First-principles data

Compound, Space group, Case, experimental value, Theory, Remark, Volume [A^3/atom]
ordered Sn0.5Ge0.5, No. 166, P = 2 GPa, -, MS0, -, 27.9
ordered Ba0.5Sr1.5MgSb1.5As0.5, No. 8, -, -, DFT-PBEsol, -, 33.0
In2Se, P-3m1, -0.5% biaxial strain in the (11-20) plane, -, HSEsol, -, 26.4
ScAuS2, No. 166, -, -, vdW-DF3-opt1, -, 22.1
In3GaSbAs3, Amm2, +1.2% biaxial strain in the (100) plane, -, SevenNet-0 (machine-learned potential), -, 30.1
α-AgGaO2, No. 166, -, "AgGaO2 (Pna21): volume 13.59 Å³/atom (293 K, diffraction)", DFT-PBEsol, -, 11.9
CuAgCoBr4, No. 82, -, -, DFT-PBEsol, -, 26.3
InGa2AlAs4, Amm2, -, -, r2SCAN-L, -, 24.3
LaIrSiC, P4/nmm, -, -, MACE-MPA-0 (machine-learned potential), -, 17.4
InGa4BP6, P3m1, -, -, DFT-r2SCAN, -, 19.7
Zr4InSiN2, P-6m2, -, -, DFT-r2SCAN, -, 16.5
Y4AsBiSb2, No. 65, -, -, DFT-r2SCAN, -, 28.9
LiAgAl2Te4, No. 121, -, -, r2SCAN+rVV10, -, 29.7
MgZnPbSnS4, No. 10, -, -, DFT-PBEsol, -, 20.6
ScZn2, No. 189, -, -, DFT-r2SCAN, -, 17.0
Hf2ZrVZn2Ga2, No. 21, -, -, SOGGA, -, 16.4
LaSeO3F, P-1, -, -, DFT-r2SCAN, -, 19.5
Na3In3SeS5, P31m, at 0.5 GPa, -, DFT-PBEsol, -, 21.2
Rh3Si, No. 123, -, -, DFT-HSE06, doubtful, 13.3
VClBr3, No. 31, P = 2 GPa, -, rVV10, -, 27.8
Ba2SiSe5, No. 8, -, -, SevenNet-l3i5 (machine-learned potential), -, 31.7
ordered Sc0.25In0.25Al0.5N, No. 12, -, -, DFT-PBEsol, -, 10.1
K4SiGeP4, I222, -, -, DFT-PBEsol, -, 27.2
perovskite KMgF3, Pm-3m, -, volume 12.67 Å³/atom (diffraction), DFT-r2SCAN, -, 12.6
ordered K0.5Na0.5CuSe, No. 164, -, -, DFT-HSE06, -, 22.4
Ca2SnTe3, Immm, +1% uniaxial strain along [010], -, DFT-PBEsol, -, 31.7
SrLa2Se2F4, No. 139, -, -, vdW-DF2, -, 20.6
NiAl2, No. 225, -, -, BEEF-vdW, -, 15.4
In2B3N5, No. 119, -, -, r2SCAN+D4, -, 9.0
ordered ScTe0.5Se1.5, No. 1, biaxially strained by -3% in the (010) plane, -, PET-OMat-S (machine-learned potential), -, 25.5
CdSnSeTe, P3m1, -, -, r2SCAN+D3(BJ), -, 32.5
Sr2YAuO6, Fm-3m, -, -, DFT-r2SCAN, -, 14.1